Computed values

Q: What does r2SCAN+U ΔSCF, scaled to measurement give for Ba2LuHfHO5 in Pma2, orthorhombic (remark: in a strongly distorted host)?
A: The estimated lowest 4f→5d absorption energy of Ce³⁺ is 2.34 eV.

Q: What does PBEsol ΔSCF, scaled to measurement give for Sr2Ca(BO3)2 in C2/m, monoclinic?
A: The estimated lowest 4f→5d absorption energy of Ce³⁺ is 2.87 eV.

Task: estimate the r2SCAN+U ΔSCF, scaled to measurement result for the cesium barium strontium iodide Cs2BaSrI6 in P21/c, monoclinic.
Answer: estimated lowest 4f→5d absorption energy of Ce³⁺ 3.28 eV

Task: estimate the PBEsol ΔSCF, scaled to measurement result for YOI in P4/nmm, tetragonal.
Answer: estimated lowest 4f→5d absorption energy of Ce³⁺ 3.22 eV